Task: estimate the OFR2 result for BaAgPO4 (P-42c).
Answer: median optical transition energy 9.699 eV and total-energy difference E − E(ordered I-4) 58.25 meV atom⁻¹

Task: estimate the r²SCAN result for monoclinic C2H6N4Se2 (#14) (+0.5% biaxial strain in the (001) plane).
Answer: directionally averaged hole effective mass (harmonic mean) 1.403 m₀

Q: What does PBEsol give for cubic TiTaFeCo (#216)?
A: The Poisson's ratio (Voigt–Reuss–Hill average) is 0.352, the speed of sound (longitudinal, polycrystalline) is 5.351 km/s, the polycrystalline transverse sound velocity is 2.556 km/s and the Debye temperature from elastic wave velocities is 361.5 K.

Q: What does HSE06+D3(BJ) give for monoclinic In2Ga2Te3Se3 (#8) (on the lattice of In2Ga2Te3S3)?
A: The theoretical band gap is 1.07 eV.

Task: estimate the r²SCAN result for SiTe2 (Pa-3).
Answer: atomic volume 26.2 Å³ per atom

Task: estimate the SevenNet-l3i5 (machine-learned potential) result for cubic tetracobalt nitride (#221) (-2% uniaxial strain along [001]).
Answer: total energy per atom referenced to zero strain 1.758 meV atom⁻¹ and uniaxial stress (tension positive) -2.768 GPa

Q: What does PET-OMat-S (machine-learned potential) give for hexagonal CoNi7 (#187) (remark: without LO-TO splitting)?
A: The top zone-centre optical mode is 290 cm^-1.

Q: What does r²SCAN+D3(BJ) give for trigonal Mo2Re2S7Se (#156)?
A: The atomic volume is 18.0 Å³ per atom.

Task: estimate the LDA result for rhombohedral manganese(III) sulfide (#167).
Answer: total magnetic moment per atom 0.00 Bohr magnetons per atom

In experiments on InAs (F-43m), the volume is 27.79 Å³/atom (diffraction).
Q: What does BLYP give for hexagonal indium(III) arsenide (#194)?
A: The atomic volume is 26.6 Å³ per atom.

Q: What does r²SCAN give for orthorhombic Nb12InAl3 (#47) (+1.5% uniaxial strain along [010])?
A: The total energy per atom referenced to zero strain is 1.804 meV atom⁻¹ and the uniaxial stress (tension positive) is 2.733 GPa.

Q: What does WC give for trigonal barium zincate (#152) (+2% uniaxial strain along [0001])?
A: The theoretical minimum direct band gap is 2.424 eV.